Within DFT-PBEsol, ThCr2Si2-type Pd<sub>2</sub>BaAs<sub>2</sub> is found to have an a-axis length of 4.454 angstrom, a c-axis length of 10.46 angstrom, a density ρ of 8.007 g/cm³, a mean nearest-neighbour distance of 2.730 angstrom and a shortest As–neighbor distance in the first coordination shell of 2.554 angstrom. In the lab, it shows a = 4.489, c = 10.322 Å (ThCr2Si2-type tetragonal, single crystal, 300 K, powder X-ray diffraction). Within DFT-PBEsol, Mg<sub>4</sub>H<sub>7</sub>F [#38] (-0.5% uniaxial strain along [010]) is found to have an a-axis length of 6.035 angstrom, a b lattice parameter of 6.299 angstrom, a c-axis length of 6.394 angstrom, a density ρ of 1.684 g/cm³, a mean nearest-neighbour distance of 1.927 angstrom and a shortest H–neighbor distance in the first coordination shell of 1.908 angstrom. Ge<sub>2</sub>Sb<sub>2</sub>Se<sub>2</sub>Te<sub>3</sub> [#8] was studied in DFT-PBE, where its a-axis length equals 13.43 angstrom, its b lattice parameter equals 6.062 angstrom, its c-axis length equals 9.284 angstrom, its density ρ equals 5.566 g/cm³, its mean nearest-neighbour distance equals 2.727 angstrom and its lattice parameter β (conventional cell) equals 132.8 °. Within DFT-PBEsol, Ta<sub>2</sub>ScLaO<sub>8</sub> [#8] (-0.75% uniaxial strain along [001]) is found to have an a-axis length of 14.99 angstrom, a b lattice parameter of 3.895 angstrom, a c-axis length of 5.446 angstrom, a density ρ of 7.051 g/cm³, a mean nearest-neighbour distance of 1.980 angstrom and a shortest Ta–neighbor distance in the first coordination shell of 1.836 angstrom. Within DFT-r2SCAN, W4MoC5 [Cm] is found to have an a-axis length of 7.596 angstrom, a b lattice parameter of 2.916 angstrom, a c-axis length of 9.895 angstrom, a density ρ of 14.17 g/cm³, a mean nearest-neighbour distance of 2.199 angstrom and a lattice parameter β (conventional cell) of 107.6 °. Within PBE+U, Cr<sub>2</sub>Sr<sub>3</sub>O<sub>5</sub>F<sub>2</sub> [#139] is found to have an a-axis length of 3.975 angstrom and a c-axis length of 20.83 angstrom. Within rev-vdW-DF2, CuGeSb<sub>2</sub>Te<sub>5</sub> [#156] (-1% uniaxial strain along [1-100]) is found to have an a-axis length of 4.165 angstrom, a c-axis length of 16.72 angstrom, a density ρ of 6.675 g/cm³, a mean nearest-neighbour distance of 2.892 angstrom, a shortest Ge–neighbor distance in the first coordination shell of 2.930 angstrom and a first-shell Ge bond distance (max.) of 2.999 angstrom. Within PBE+U, Ni2GaO4 [Fd-3m] is found to have an a-axis length of 8.326 angstrom. Within DFT-PBE, Ni3Cu3Sn2 [Amm2] (-2.4% biaxial strain in the (100) plane) is found to have an a-axis length of 4.404 angstrom, a b lattice parameter of 5.318 angstrom, a c-axis length of 9.134 angstrom, a density ρ of 9.378 g/cm³, a mean nearest-neighbour distance of 2.547 angstrom and a shortest Ni–neighbor distance in the first coordination shell of 2.534 angstrom. Within DFT-PBE, 2H-zinc(II) sulfide (+2% biaxial strain in the (0001) plane) is found to have an a-axis length of 3.923 angstrom, a c-axis length of 6.237 angstrom, a density ρ of 3.892 g/cm³, a mean nearest-neighbour distance of 2.369 angstrom, a shortest S–neighbor distance in the first coordination shell of 2.369 angstrom and a first-shell S bond distance (max.) of 2.386 angstrom. When unstrained ZnS (wurtzite 2H, P63mc) is measured, the density is 4.09 g/cm³ (X-ray density). When unstrained ZnS (wurtzite, P63mc) is measured, a = 3.814, c = 6.257 Å. Within DFT-PBE, Sn2Ge3SiN8 [C2] (+2.4% biaxial strain in the (001) plane) is found to have an a-axis length of 10.23 angstrom, a b lattice parameter of 7.124 angstrom, a c-axis length of 7.090 angstrom, a density ρ of 5.493 g/cm³, a mean nearest-neighbour distance of 1.865 angstrom and a shortest Si–neighbor distance in the first coordination shell of 1.784 angstrom. Si<sub>3</sub>C<sub>2</sub> [#8] (-0.8% uniaxial strain along [010]) was studied in DFT-PBE, where its a-axis length equals 18.14 angstrom, its b lattice parameter equals 2.896 angstrom, its c-axis length equals 4.697 angstrom, its density ρ equals 3.013 g/cm³, its mean nearest-neighbour distance equals 1.855 angstrom and its shortest Si–neighbor distance in the first coordination shell equals 1.844 angstrom. silver thioarsenite [#161] (+3% uniaxial strain along [0001]) was studied in DFT-PBEsol, where its a-axis length equals 10.51 angstrom, its c-axis length equals 9.045 angstrom, its density ρ equals 5.692 g/cm³, its mean nearest-neighbour distance equals 2.346 angstrom, its shortest As–neighbor distance in the first coordination shell equals 2.301 angstrom and its first-shell As bond distance (max.) equals 2.301 angstrom. When unstrained Ag3AsS3 (R3c) is measured, a = 10.816, c = 8.695 Å (299 K, powder XRD). When unstrained Ag3AsS3 (proustite, R3c) is measured, the density is 5.595 g/cm³ (299 K, X-ray density). Within DFT (LDA), Ta2O5 [Cmmm] is found to have an a-axis length of 3.822 angstrom, a b lattice parameter of 12.95 angstrom, a c-axis length of 3.848 angstrom, a density ρ of 7.706 g/cm³, a mean nearest-neighbour distance of 1.927 angstrom and a shortest O–neighbor distance in the first coordination shell of 1.895 angstrom. Experimentally, Ta2O5 (phase not stated) has a density of 7.93 g/cm³ (298 K). Within DFT-PBE, Sc<sub>3</sub>InO<sub>6</sub> [#8] (+1.2% biaxial strain in the (010) plane) is found to have an a-axis length of 12.14 angstrom, a b lattice parameter of 3.184 angstrom, a c-axis length of 6.925 angstrom, a density ρ of 4.473 g/cm³, a mean nearest-neighbour distance of 2.067 angstrom and a shortest O–neighbor distance in the first coordination shell of 2.012 angstrom. Al2AsSb [P-4m2] (-1% uniaxial strain along [110]) was studied in DFT-PBEsol, where its a-axis length equals 4.170 angstrom, its c-axis length equals 5.938 angstrom, its density ρ equals 4.031 g/cm³, its mean nearest-neighbour distance equals 2.529 angstrom, its shortest Sb–neighbor distance in the first coordination shell equals 2.625 angstrom and its first-shell Sb bond distance (max.) equals 2.625 angstrom. lanthanum aluminum oxide [#140] (+3% uniaxial strain along [001]) was studied in DFT-PBE, where its a-axis length equals 5.338 angstrom, its c-axis length equals 7.892 angstrom, its density ρ equals 6.318 g/cm³, its mean nearest-neighbour distance equals 2.048 angstrom, its shortest La–neighbor distance in the first coordination shell equals 2.548 angstrom and its first-shell La bond distance (max.) equals 2.927 angstrom. Measurements on unstrained LaAlO3 (perovskite, R-3c) find a density of 6.532 g/cm³ (from unit-cell volume). Within DFT-PBE, Co<sub>3</sub>Tb<sub>2</sub>Ge<sub>5</sub> [#15] is found to have an a-axis length of 11.09 angstrom, a b lattice parameter of 11.81 angstrom, a c-axis length of 5.757 angstrom and a lattice parameter β (conventional cell) of 119.4 °. Within DFT-PBEsol, InBSb<sub>2</sub> [#156] (at 4.5 GPa) is found to have an a-axis length of 3.892 angstrom, a c-axis length of 7.138 angstrom, a density ρ of 6.545 g/cm³, a mean nearest-neighbour distance of 2.382 angstrom, a shortest Sb–neighbor distance in the first coordination shell of 2.243 angstrom and a first-shell Sb bond distance (max.) of 2.340 angstrom. Within DFT-PBEsol, MgZnTe2 [P3m1] (-0.8% biaxial strain in the (0001) plane) is found to have an a-axis length of 4.365 angstrom, a c-axis length of 7.342 angstrom, a density ρ of 4.727 g/cm³, a mean nearest-neighbour distance of 2.665 angstrom, a shortest Te–neighbor distance in the first coordination shell of 2.632 angstrom and a first-shell Te bond distance (max.) of 2.797 angstrom. Within DFT-PBEsol, MgCoO2 [R-3m] (at 8 GPa) is found to have an a-axis length of 2.899 angstrom, a c-axis length of 14.53 angstrom, a density ρ of 5.427 g/cm³, a mean nearest-neighbour distance of 2.054 angstrom, a shortest Mg–neighbor distance in the first coordination shell of 2.043 angstrom and a first-shell Mg bond distance (max.) of 2.043 angstrom. Within DFT-PBE, IrTe2 [Pa-3] is found to have an a-axis length of 6.541 angstrom, a density ρ of 10.62 g/cm³, a mean nearest-neighbour distance of 2.697 angstrom, a shortest Ir–neighbor distance in the first coordination shell of 2.697 angstrom and a first-shell Ir bond distance (max.) of 2.697 angstrom. In the lab, IrTe2 (Pa-3) shows a = 6.432 Å (powder). In the lab, IrTe2 (P-3m1) shows a density of 10.3 g/cm³ (X-ray density). Within DFT-PBEsol, TiHfN<sub>2</sub> [#156] is found to have an a-axis length of 3.094 angstrom, a c-axis length of 15.00 angstrom, a density ρ of 10.19 g/cm³, a mean nearest-neighbour distance of 2.167 angstrom, a shortest N–neighbor distance in the first coordination shell of 2.126 angstrom and a first-shell N bond distance (max.) of 2.232 angstrom. PbCdSnTe3 [Cm] was studied in DFT-PBEsol, where its a-axis length equals 19.28 angstrom, its b lattice parameter equals 4.434 angstrom, its c-axis length equals 8.800 angstrom, its density ρ equals 7.457 g/cm³, its mean nearest-neighbour distance equals 3.076 angstrom and its lattice parameter β (conventional cell) equals 103.6 °.